DFT results

Q: What does r²SCAN+rVV10 give for orthorhombic Rb2PdIBr3 in Amm2, No. 38?
A: The volume is 37.6 Å3/atom.

Q: What does r2SCAN give for Tb2MgPd2 in P4/mbm?
A: The volume is 22.2 Å3/atom.
Experiment gives it a volume of 22.13 Å³/atom (diffraction).

Task: estimate the r2SCAN result for RbOH·H2O in P21/c.
Answer: volume 11.5 Å3/atom

Q: What does r2SCAN give for monoclinic La6Cu2Sn7 in C2/m, No. 12?
A: The volume is 28.4 Å3/atom.

Task: estimate the r2SCAN result for rhombohedral Ca2Ni5Zn12 in R-3m, No. 166.
Answer: volume 14.6 Å3/atom

Task: estimate the r²SCAN+rVV10 result for rhombohedral ordered K0.5Na0.5PbBr3 in R3, No. 146.
Answer: volume 35.1 Å3/atom

Task: estimate the r2SCAN result for tetragonal Hf9InSn2 in P4/mmm, No. 123.
Answer: volume 21.5 Å3/atom

Q: What does r²SCAN+rVV10 give for trigonal TmCdInCl6 in P-31c, No. 163?
A: The volume is 29.6 Å3/atom.

Q: What does r2SCAN give for tetragonal LaCrAsO in P4/nmm, No. 129?
A: The volume is 18.9 Å3/atom.
In the lab, it shows a volume of 18.34 Å³/atom (300 K, diffraction).

Q: What does r²SCAN+rVV10 give for orthorhombic Tl3IBr2 in Immm, No. 71?
A: The volume is 38.0 Å3/atom.

Task: estimate the r2SCAN result for Sc3Hf2Sb3 in P63/mcm.
Answer: volume 22.4 Å3/atom

Task: estimate the r2SCAN result for tetragonal ordered Mg0.8Zn0.2Pd in P4/mmm, No. 123.
Answer: volume 15.3 Å3/atom